Calculated properties

* c-BN, -2.4% uniaxial strain along [110]: non-SCC DFTB (tight binding) volume 6 Å³/atom; vs experiment: unstrained BN (F-43m): volume = 5.91 Å³/atom (diffraction)
* rhombohedral NaTlO2 (space group No. 166), -1% biaxial strain in the (0001) plane: PBEsol volume 13 Å³/atom
* rhombohedral ordered Mg0.5Zn0.5Se (space group No. 166): PBEsol volume 19 Å³/atom
* WVC2 (space group R3m): PBEsol volume 12 Å³/atom